First-principles data

| Formula | Symmetry | lab value | Theory | Remark | Result |
|---|---|---|---|---|---|
| cubic MgLiGe | F-43m | - | r2SCAN | - | magnetic moment 0.00 μB/atom |
| orthorhombic Al4CrO10H5 | Pnma | - | r2SCAN+rVV10 | the magnetic order is undecided | largest atomic moment 2.39 μB; magnetisation 0.00 T; lead of parallel spins over the best other order -1 meV per magnetic atom |
| cubic OsBa2H6 | Fm-3m | - | r2SCAN+D3 | - | volume 14.3 Å³/atom |
| tetragonal Sn2BaOF4 | I4/mmm | - | r2SCAN+rVV10 | - | formation energy -2.79 eV/atom |
| triclinic KRb2Ge3Cl9 | P-1 | - | r2SCAN+rVV10 | - | density 2.86 g/cm³; energy above competing phases 0 meV/atom; cohesive energy 3.33 eV/atom |
| orthorhombic AuLi3S2 | Ibam | volume = 17.04 Å³/atom (153 K, diffraction) | r2SCAN+rVV10 | - | volume 16.8 Å³/atom |
| tetragonal AlNdSi | I41md | - | PBEsol, fully quasi-harmonic | - | mean linear thermal expansion at 300 K in the full quasi-harmonic approximation by PBEsol 10.1 10⁻⁶/K |
| trigonal RhCuRb2Cl6 | P-3m1 | - | r2SCAN, of the electrons alone, at long wavelengths | - | birefringence 0.528; refractive index 2.084 |